DFT results

Calculations on GaGe$_{2}$P (space group R3m, no. 160) with HSE yield an enthalpy of formation of -0.2 eV atom⁻¹.
With r²SCAN, we obtain for a neutral O vacancy (V$_{\mathrm{O}}$) in 3R-copper(I) aluminate (O-rich) a formation enthalpy of 6.1 eV.
In experiments on NiSb (P63/mmc), the formation enthalpy is -20 kcal/mol (298 K). Calculations on breithauptite (nickel monoantimonide) (space group P6$_{3}$/mmc, no. 194) with r²SCAN yield an enthalpy of formation of -0.2 eV atom⁻¹.
With r2SCAN+rVV10, we obtain for CsTh$_{2}$As$_{2}$P (space group P$\bar{3}$m1, no. 164) an enthalpy of formation of -1.3 eV atom⁻¹.
With r²SCAN, we obtain for a (10$\bar{1}$1)-oriented surface of Al$_{3}$RuO$_{6}$ (space group R$\bar{3}$c, no. 167) a surface energy σ of 1.8 J/m^2.
With r²SCAN, we obtain for a dilute Cu solute in HfTi2TaNbC5 (space group Cm) a copper heat of solution of 2.75 eV, a Cu dissolution enthalpy under solute-saturated conditions of 2.75 eV and a Cu-induced volume change per dopant atom of 8.5 Å3.
Experimentally, SnO2 (P42/mnm) has a volume of 11.97 Å³/atom (diffraction). With r2SCAN+rVV10, we obtain for tin(IV) oxide (SnO$_{2}$) (space group P2$_{1}$/c, no. 14) a cell volume per atom of 12 Å3/atom.
With r²SCAN, we obtain for BaZrIr$_{4}$Al$_{3}$ (space group P4/mmm, no. 123) a cell volume per atom of 18 Å3/atom.
Calculations on NiMoPS2 (space group #156) with r²SCAN yield a compression modulus of 45 GPa.
Calculations on CdS2O6F2 (space group P-3) with HSE yield a calculated lowest direct bandgap of 7.32 eV.
Calculations on a (10$\bar{1}$1)-oriented surface of Tl$_{7}$Pb$_{15}$Bi$_{5}$O (space group R3m, no. 160) with r²SCAN yield a molecular H$_{2}$O adsorption energy (DFT, r2SCAN) of -0.35 eV.
With HSE06+D3, we obtain for barium diselenide (BaSe$_{2}$) (space group P6$_{3}$/mmc, no. 194) a total magnetic moment per atom of 0.0 μB per atom.
With r²SCAN, we obtain for MoIrPt$_{2}$ (space group C2/m, no. 12) a mass per unit volume of 18.90 g/cm3, a ΔE vs. competing phases of 45 meV atom⁻¹, a cohesive energy of 6.32 eV atom⁻¹ and a total density of states (TDOS) at E$_{F}$ of 0.58 per eV per atom.
With r²SCAN, we obtain for TaPt$_{4}$Zn$_{3}$ (space group P4/mmm, no. 123) a compression modulus of 208 GPa.
Calculations on the (112) surface of NiZn3 (space group I4/mmm) (slab: large) with r²SCAN yield an oxygen adsorption energy calculated with the r²SCAN functional of 0.20 eV.
With r²SCAN, we obtain for a (011)-oriented surface of Y$_{2}$RhCuAs$_{2}$ (space group Pmmn, no. 59) a WF of 3.6 eV.
Calculations on PdAu3Re4N8 (space group P63/mmc) with r²SCAN yield a total magnetic moment per atom of 0.0 μB per atom.
With optB86b-vdW, we obtain for Cs$_{2}$Li$_{4}$O$_{3}$ (space group I4/mmm, no. 139) a total magnetic moment per atom of 0.0 μB per atom.
With r2SCAN+rVV10, we obtain for KRhSb (space group P4/nmm, no. 129) a shear modulus μ of 15 GPa and a Young's modulus of 35 GPa.
Calculations on dirhenium heptoxide (Re$_{2}$O$_{7}$) (space group P2$_{1}$/c, no. 14) with r²SCAN yield a total magnetic moment per atom of 0.0 μB per atom.
With r²SCAN, we obtain for Ta$_{4}$WC$_{4}$ (space group I4/m, no. 87) a shear modulus μ of 202 GPa and a Young's modulus of 498 GPa.
Calculations on Na$_{2}$InGaGe$_{4}$N$_{8}$ (space group P$\bar{4}$, no. 81) with r2SCAN+rVV10 yield a mass per unit volume of 5.39 g/cm3, a ΔE vs. competing phases of 94 meV atom⁻¹ and a cohesive energy of 4.22 eV atom⁻¹.
With r²SCAN, we obtain for InAs$_{3}$O$_{9}$ (space group P$\bar{1}$, no. 2) a cell volume per atom of 17 Å3/atom.
With r2SCANh, we obtain for GdSn2TaV8O28 (space group P-1) (remark: the magnetic order is undecided) a largest local moment of 6.87 μ_B, a net magnetization of 0.12 T and a magnetic energy difference ΔE = E$_{other}$ − E$_{FM}$ (lowest-energy other order) of 0.0 meV per magnetic atom.